Simulation summary

At the r2SCAN level, NdIn3(BO3)4 in R32, rhombohedral shows a formation energy of -2.52 eV/atom.
According to r2SCAN, SrPbO2 in P21/c, monoclinic has a formation energy of -2.09 eV/atom.
According to r2SCAN, MnRhGe in Pnma has a formation energy of -0.51 eV/atom.
At the r2SCAN+rVV10 level, Ba3SrCa2W2O12 in P1, triclinic shows a formation energy of -3.13 eV/atom.
At the HSE06 level, Cu3Mg2SbO6 in R-3c, rhombohedral shows a formation energy of -1.61 eV/atom.
According to r2SCAN+D4, ZnN2H4Te in P1, triclinic (no spin) has a formation energy of -0.24 eV/atom.
According to r2SCAN+rVV10, K2Pd2Sn in P-3m1, trigonal has a formation energy of -0.31 eV/atom.
At the optB86b-vdW level, La4Ir2Se in R-3m, rhombohedral shows a formation energy of -1.03 eV/atom.
According to r2SCAN, Rh6In2Si in Fm-3m, cubic has a formation energy of -0.31 eV/atom.
At the r2SCAN0 level, Sr2Ge3O8 in P21/c, monoclinic shows a formation energy of -2.35 eV/atom.
At the r2SCAN+rVV10 level, GeS2 in Pa-3, cubic shows a formation energy of 0.02 eV/atom. When GeS2 (phase not stated) is measured, the formation enthalpy is -125.4 kJ/mol, or -0.4332 eV/atom (298 K).
At the r2SCAN level, MgGeAs2 in I-42d, tetragonal shows a formation energy of -0.36 eV/atom.
According to PBEsol, La3Sb2Te in Immm, orthorhombic has a formation energy of -1.41 eV/atom.
According to HSE06, CuAlTe2 in I-42d has a formation energy of -0.51 eV/atom.
At the r2SCANh level, Ga2SiTe in I-42d, tetragonal shows a formation energy of -0.22 eV/atom.
According to r2SCAN, ilmenite-type NaNbO3 in R-3 has a formation energy of -2.74 eV/atom. Experimentally, NaNbO3 (orthorhombic perovskite, Pbcm) has a formation enthalpy of -1299 kJ/mol (powder, 298 K, oxide melt solution calorimetry with thermochemical cycle).